Computed values

1. L12 TiCo₃ (space group Pm3̄m): r²SCAN (remark: doubtful) density of electronic states g(E) within roughly 0.4 eV on either side of the Fermi level 0.747 states/eV per atom, spin polarization P close to the Fermi level -89.71 %, largest local spin magnetic moment μ_spin 1.281 Bohr magnetons
2. ZrNiSi (space group Pnma), neutral P interstitial, 24-atom cell, from the pure elements: HSE06 (remark: doubtful: it includes the strain energy of another functional's geometry) ΔEf 1.24 eV
3. Ca₂BiAs (space group P4/mmm): r2SCAN+SOC density of electronic states g(E) within roughly 0.4 eV on either side of the Fermi level 0.446 states/eV per atom
4. ordered Na₂Cd₀.₅Hg₀.₅SnSe₄ (space group P4̄2m): HSE06 enthalpy of formation -0.76 eV atom⁻¹
5. Ta₂VFe₃(101̄0) surface (space group P6₃/mmc), slab thickness = 12.6 Å: PBEsol average nearest-neighbour interatomic distance 2.454 angstrom, slab thickness d between the centres of the outermost atoms 11.29 angstrom, minimum atomic pair distance r_min 2.213 angstrom
6. TiPt₉Pd₂ (space group P4/mmm): PBEsol density of electronic states g(E) within roughly 0.4 eV on either side of the Fermi level 1.123 states/eV per atom
7. BaCaGe(100) surface (space group Pnma), slab thickness = 17.0 Å: r²SCAN (remark: doubtful: the gap is so narrow that the bands may be crossed or inverted) computed lowest direct bandgap 0.095 eV
8. Pb₄SnS₂Se₃(112̄0) surface (space group R3̄m), slab thickness = 8.5 Å: SevenNet-0 (machine-learned potential) surface formation energy 0.20 J/m²
9. Ni₈Sb(101) surface (space group I4/mmm), slab thickness = 12.9 Å: HSE12s computed band gap 0.00 eV
10. LaInOSe₂ (space group Aem2), neutral Se vacancy (next to 1 In), 30-atom supercell, referenced to the pure elements: PBEsol ΔEf 1.37 eV
11. ordered Ta₀.₂₅Nb₀.₇₅NiSi (space group Pm): r²SCAN average nearest-neighbor distance around Nb (CN = 11) 2.748 angstrom, average nearest-neighbor distance around Ta (CN = 11) 2.742 angstrom
12. Heusler HfNi₂Al (space group Fm3̄m), neutral Al vacancy, 32-atom supercell, referenced to the pure elements: rMS-RPBEl (remark: doubtful: it includes the strain energy of another functional's geometry) ΔEf 3.38 eV
13. M-gadolinium orthotantalate: PBEsol a-axis lattice constant 6.993 angstrom, cell parameter along the b axis 11.01 angstrom, lattice constant c 5.063 angstrom [measured: b = 11.07 Å (on the paper's own axes)]
14. Hg₂MgZn₃SSe₅ (space group Cm): HSE12 (remark: doubtful: it includes the strain energy of another functional's geometry) enthalpy of mixing ΔH_mix from the Cm end members Hg₂Zn₄SSe₅ and Hg₂Mg₄SSe₅ 0.076 meV/atom
15. CuAu5Ag2In6Sn2 (space group Fmm2): r²SCAN mean atomic volume 20.8 Å³ per atom
16. NiHfAs₂(100) surface (space group P4/nmm), slab thickness = 9.5 Å: r2SCAN-L (remark: doubtful: it includes the strain energy of another functional's geometry) surface formation energy 1.17 J/m²
17. Mg₃Ga₂Al, (010)-oriented slab, thickness ≈ 7 Å, indexed as {001} in the underlying tetragonal cell: HSE06 density of electronic states g(E) within roughly 0.2 eV on either side of the Fermi level 0.358 states/eV per atom
18. AgIn (space group P6/mmm), substitutional Au impurity at the Ag site, 1 of 18 replaced: PET-MAD-S 1.6 (machine-learned potential) substitutional energy -0.41 eV
19. Zr₄NbN₄(100) surface (space group I4/m), slab thickness = 10.6 Å: r²SCAN surface formation energy 2.16 J/m²
20. SnSb₄Se₇ (space group P3̄m1): HSE06 computed largest Eg near the Fermi energy 0.305 eV, computed electronic gap between occupied and empty levels 0.305 eV
21. TaTi₃Cu₆Ga₂ (space group Cm): r²SCAN total magnetic moment per atom 0.36 μB/atom
22. Ta₄MoCr (space group P4/mmm), neutral Ta on the Mo site, 24-atom supercell, referenced to the pure elements: r²SCAN ΔEf 0.77 eV
23. Na₅MoNO₄ (space group Cmcm), substitutional Ge impurity at the N site, 1 of 4 replaced: PBEsol net magnetic moment of the simulation cell (spin only) 1 Bohr magnetons, largest local spin magnetic moment μ_spin 0.238 Bohr magnetons
24. Pd₅Sn (space group Cmmm): PBEsol density of electronic states g(E) within roughly 0.2 eV on either side of the Fermi level 0.692 states/eV per atom, G_Hill 53.16 GPa, Young's modulus (Voigt–Reuss–Hill average) 145.7 GPa, Poisson's ratio (Voigt–Reuss–Hill average) 0.371, polycrystalline longitudinal elastic wave velocity vl 4.684 km s⁻¹, shear sound speed (polycrystalline) 2.123 km s⁻¹